Compound & Space group & System & Theory & Remark & Result & expt. \\
\hline
Sn2GeZnO4 & Pm & sheet, 2 layers & rVV10 & doubtful & electron affinity χ 2.9 eV & - \\
GaAl3As4 & R3m & (11-20) surface, 10.0 Å film & LDA & - & mean nearest-neighbour distance 2.421 Å; distance between the top and bottom atomic planes of the slab 8.422 Å; minimum distance between any two atoms 2.401 Å & - \\
CuZr2 & - & (001) film, about 11 Å thick, with Al for the outermost Zr & PBEsol & - & near-Fermi-level density of states (DOS, window half-width ≈ 0.2 eV) 0.499 states/eV per atom & - \\
orthorhombic tridymite (SiO$_{2}$) & C222$_{1}$ & - & PBE & - & theoretical smallest direct gap 5.564 eV & SiO2 (P42/mnm): optical gap = 8.75 eV (single crystal, 290 K, optical absorption threshold) \\
CoNiAl$_{5}$ & Cm & - & PBEsol & - & ΔE$_{f}$ -0.2 eV/atom & - \\
Cu$_{2}$S & - & (001)-oriented film, thickness ≈ 8 Å, Li substituted for the outermost Cu & HSE06 & - & E$_{vac}$ − E$_{VBM}$ 3.8 eV & - \\
ScGa$_{3}$Al$_{2}$N$_{6}$ & Cm & neutral aluminum vacancy (site 1 of 2), cell size N$_{atoms}$ = 36 & r2SCAN & - & total spin moment m$_{s}$ of the cell 3.001 μ_B; max. atomic spin moment m$_{s}$ 0.559 μ_B & - \\
Zr$_{3}$C$_{2}$ & R$\bar{3}$c & neutral carbon vacancy, cell size N$_{atoms}$ = 30 & PBEsol & - & near-Fermi-level density of states (DOS, window half-width ≈ 0.4 eV) 0.653 states/eV per atom & - \\
NbWTe₄ & No. 187 & neutral Nb vacancy, pure-element reservoirs, 24-atom supercell & MACE-MPA-0 (machine-learned potential) & doubtful: it includes the strain energy of another functional's geometry & ΔE$_{f}$ 2.7 eV & - \\
Hf$_{2}$P$_{2}$S & P$\bar{3}$m1 & neutral sulfur vacancy, 30-atom supercell, elemental reference states & PBE & - & ΔE$_{f}$ 3.1 eV & - \\
AlBAs2 & R3m & (11-20) surface, 7.4 Å film & PBE & - & mean nearest-neighbour distance 2.166 Å; distance between the top and bottom atomic planes of the slab 6.583 Å; minimum distance between any two atoms 2.062 Å & - \\
ordered Ge$_{0.9375}$Si$_{0.0625}$ & P3m1 & neutral germanium vacancy (site 6 of 15), cell size N$_{atoms}$ = 48 & HSE06 & doubtful: the moment doesn't fit the electron count, so bands are partly filled on this k-mesh & total spin moment m$_{s}$ of the cell 0.995 μ_B; max. atomic spin moment m$_{s}$ 0.061 μ_B & - \\
ordered Hf$_{0.5}$Zr$_{0.5}$Se$_{2}$ & C2/m & two-dimensional structure, layer count 2 & PBE0@PBE & doubtful: the step to a band edge, which was taken from another method's bands, may not hold here & theoretical band-gap energy 1.7 eV & - \\
RbLi₂H₃ (112̄0) surface & No. 164 & 8.3-Å-thick slab & PBE & doubtful: the cells may differ in a second way, such as a distortion that only some of them made, so their differences needn't come from the stated change & E$_{vac}$ − E$_{VBM}$ 3.3 eV & - \\
CsCl-type RuSi & Pm-3m & (110) surface, 8.2 Å film & MACE-MPA-0 (machine-learned potential) & - & specific surface energy 1.7 J/m^2 & - \\
ordered Sn$_{0.5}$Ge$_{0.25}$Si$_{0.25}$ & P3m1 & (11$\bar{2}$0) facet, 6.4 Å thick hydrogen-passivated film & PBEsol & - & excess energy per unit surface area vs. the bulk and free H$_{2}$ molecules 0.092 J/m^2 & - \\